Calculated properties

Compound & Symmetry & Case & observed & Functional & Result \\
\hline
yttrium molybdate & Pba2 & - & Y2Mo3O12 (phase not stated): optical gap 4.1 eV (undoped, sol-gel sample, absorbs water, optical absorption) & r2SCAN+U & calculated lowest direct bandgap 4.02 eV; calculated band gap with SOC 4.01 eV \\
Sc4As3Se & Cmmm & - & - & r2SCAN+rVV10 & V/N 20.3 A^3/atom \\
KCu3Te2 & C2/m & - & - & DFT-r2SCAN & calculated density 5.70 g/cm³; energy above the convex hull of competing phases 20 meV/atom; E_coh 3.24 eV atom⁻¹ \\
orthorhombic ZnGeN2 & Pna21 & (010) surface, against: GaN & - & r2SCAN+rVV10 & semilocal ionization energy 6.32 eV; electron affinity (semilocal DFT) 4.06 eV \\
Sr2ScSbO6 & P21/c & (111) surface & - & DFT-r2SCAN & surface energy per unit area 1.43 J m⁻² \\
Zr5FeSb3 & P63/mcm & ISPIN = 1 & - & DFT-r2SCAN & calculated density 7.79 g/cm³; E_coh 5.15 eV atom⁻¹; density of states at the Fermi energy 0.641 per eV per atom \\
Fe5Ga2Si(114) & I4/mmm & slab: large & - & RPBE & DFT-RPBE adsorption energy E_ads of C 2.19 eV; DFT-RPBE adsorption energy E_ads of O -0.22 eV; DFT-RPBE ΔΔE_ads(C − O) 2.41 eV \\
YCu4Al8 & I4/mmm & - & - & DFT-r2SCAN & G-modulus 74 GPa; E-modulus 182 GPa \\
TlHP2O7 & P21/c & - & - & DFT-HSE06 & calculated lowest direct bandgap 4.31 eV; calculated band gap with SOC 4.26 eV \\
Ag2CuAsTe4 & I-4 & - & - & r2SCAN+rVV10 & V/N 29.2 A^3/atom \\
Ag6ZnGa(111) & P4/mmm & - & - & DFT-r2SCAN & surface energy per unit area 0.95 J m⁻² \\
Zr4PtAl & I422 & - & - & DFT-r2SCAN & ΔHf -0.59 eV atom⁻¹ \\
Y3Rh5Ga2 & P4/mbm & - & - & DFT-r2SCAN & B0 135 GPa \\
chalcopyrite GaAlAs2 & I-42d & - & - & r2SCAN+rVV10 & G-modulus 46 GPa; E-modulus 115 GPa \\
Ni16GeP5 & P-1 & - & - & DFT-r2SCAN & ΔHf -0.44 eV atom⁻¹ \\
AgAl3As2Te2 & C2 & - & - & DFT-HSE06 & calculated band-gap energy 1.82 eV \\
Y5Sb3 & P63/mcm & (0001) surface & - & DFT-PBEsol & surface energy per unit area 1.07 J m⁻² \\
Mn2FeSn & Imm2 & - & - & DFT-r2SCAN & ΔHf 0.01 eV atom⁻¹ \\
Y2Co5B4 & Fmmm & - & - & DFT-r2SCAN & G-modulus 108 GPa; E-modulus 273 GPa \\
CuIn2Se4 & I-4 & - & - & r2SCAN+rVV10 & V/N 25.7 A^3/atom \\
Ca3V2O8 & C2/m & - & Ca3V2O8 (II, trigonal, R3c): density 3.172 g/cm³; Ca3V2O8 (R3c): optical gap 3.55 eV (powder, UV-vis diffuse reflectance onset) & DFT-HSE06 & calculated lowest direct bandgap 5.33 eV; calculated density 3.41 g/cm³; energy above the convex hull of competing phases 10 meV/atom \\
Hf2Ti3N4 & P-3m1 & - & - & r2SCAN+rVV10 & V/N 11.4 A^3/atom \\
Cd4BeS5 & I-4 & - & - & DFT-HSE06 & calculated lowest direct bandgap 2.64 eV \\
BaCu9Sn4(001) & I4/mcm & - & - & DFT-r2SCAN & work function Φ 3.03 eV \\